Crystal  Theory  Lattice constant a [Å]  experiment
L21 Co$_{2}$VGa  revTPSS  5.687  a = 5.779 Å